DFT results

compound, symmetry, system, method, remark, result, lab value
Y₄CaSrO₈, F4̄3m, "-2.4% equibiaxial strain in (001), other strain components zero", HSE06, -, theoretical band gap 5.8 eV, -
PtNi, Amm2, -, PBEsol, -, theoretical band gap 0.0 eV, "Pt0.5Ni0.5 (alloy, disordered fcc, Fm-3m): band gap 0 eV (a metal, no gap)"
SnGa₅Ru₆, Cmmm, -, PBEsol, -, theoretical band gap 0.0 eV, -
Ni₂CoSi₄, R3̄m, in the PtNi₂Si₄ lattice, r2SCAN, -, bulk modulus 126 GPa, -
C2HgN2O2, Cmce, at 1.5 GPa, HSE06+D3, -, lattice constant a 5.398 Å; lattice constant b 10.67 Å; lattice constant c 7.172 Å; density 4.578 g/cm³; mean distance to the nearest neighbour 1.301 Å; shortest distance from Hg to its first shell of neighbours 2.022 Å, "C2HgN2O2 (fulminate, Cmce) at ambient pressure: density 4.42 g/cm³; C2HgN2O2 (Cmce): a = 5.47, b = 10.376, c = 7.7 Å (295 K, X-ray diffraction, on the paper's own axes)"
Mg6PbO8, Fm-3m, -, r²SCAN-L, -, volume 11 Å³/atom, -
Au4In, Imma, -, r²SCAN+rVV10, -, density of states within about 0.2 eV of the Fermi level 0.290 states/eV per atom, -
SnMg₂SiN₄, I4̄2m, [001] axis strained uniaxially by +0.5%, vdW-DF2, -, theoretical smallest direct gap 2.041 eV, -
NbTa₃Sc₄O₁₆, C2, -, MACE-MPA-0 (machine-learned potential), -, volume 12 Å³/atom, -
Li2CaMgI6, R3, -, PBEsol, -, shear modulus (Hill average) 10.74 GPa; Young's modulus (Hill average) 27.71 GPa; elastic constant C11 34.54 GPa; elastic constant C12 14.23 GPa; elastic constant C13 15.57 GPa, -
Zr₂SrBaO₆, R3m, at 5 gigapascals, HSE06, -, theoretical band gap 4.9 eV, -
Pt₂RhNi₃, P3m1, -, HISS, -, theoretical band gap 0.0 eV, -
AlYAg2, Fm-3m, -, HSE03, -, density of states within about 0.2 eV of the Fermi level 0.311 states/eV per atom; mean Fermi velocity 7.876 10⁵ m/s, -
K2NiF4-type ZrBa₂O₄, -, -, r2SCAN, doubtful, electron effective mass 0.56 m_e, -
Ca₃SeO₆, R3̄, -, PBEsol, -, volume 12 Å³/atom, -
COS, R3m, +1% biaxial strain in the (10-10) plane, HSE06+D3, -, electron effective mass 1.49 m_e, -
Zr₂La₂Se₇, Fd3̄m, -, r2SCAN, -, formation energy -1.8 eV/atom, -
Mg₆O₅Se, C2/m, -, r2SCAN, doubtful, hole mass (harmonic mean over directions) 0.775 m_e, -
MnCdO₃, I4/mcm, in the CdTiO₃ lattice, PBEsol+DMFT, -, theoretical band gap 1.4 eV, -
rock-salt ZrC, -, -, PET-OMat-S (machine-learned potential), -, volume 13 Å³/atom, "volume 12.98 Å³/atom (298 K, diffraction)"
RhNiAgAl3, Amm2, -, PBEsol, -, volume 14 Å³/atom, -
BeSnPbSe₃, P2₁/m, -, HSE06, -, theoretical band gap 1.0 eV, -
WHf₄N₄, I4/m, -, TPSS, -, density of states within about 0.2 eV of the Fermi level 0.176 states/eV per atom, -
C₆H₆N₂O₂Se, P1̄, -, r²SCAN+D3(BJ), -, electron effective mass 2.35 m_e, -
SiH2Br2, C2/c, -, HSE06+D3, -, theoretical band gap 6.1 eV, -
AlTlSrSe₄, P4/nbm, -, MACE-MPA-0 (machine-learned potential), -, formation energy -1.0 eV/atom, -
KGeP, R3m, -, HSE06, -, theoretical smallest direct gap 1.745 eV; hole mass (harmonic mean over directions) 0.394 m_e, -
Ag₃Au₈, C2/m, biaxially strained by -1.5% in the (001) plane, PET-MAD-S 1.6 (machine-learned potential), -, volume 18 Å³/atom, -
FeCrSrP₂, I4̄m2, -, r2SCAN, -, density of states within about 0.2 eV of the Fermi level 0.468 states/eV per atom; spin polarisation near the Fermi level -10.39 %; shear modulus (Hill average) 51.10 GPa; Young's modulus (Hill average) 127.8 GPa; elastic constant C11 175.9 GPa; elastic constant C12 62.99 GPa, -
ordered W₁.₅Mo₁.₅Pt, P4̄m2, biaxially strained by -2.4% in the (001) plane, r2SCAN, -, volume 15 Å³/atom, -
Mo₃VS₇Se, Cm, -, r²SCAN+D3(BJ), -, shortest distance from Se to its first shell of neighbours 2.515 Å; longest distance from Se to its first shell of neighbours 2.521 Å, -
Zr4Ir2Co, R-3m, "+2% biaxial strain in the (0001) plane, other dimensions held", PBEsol+DMFT, -, theoretical band gap 0.0 eV, -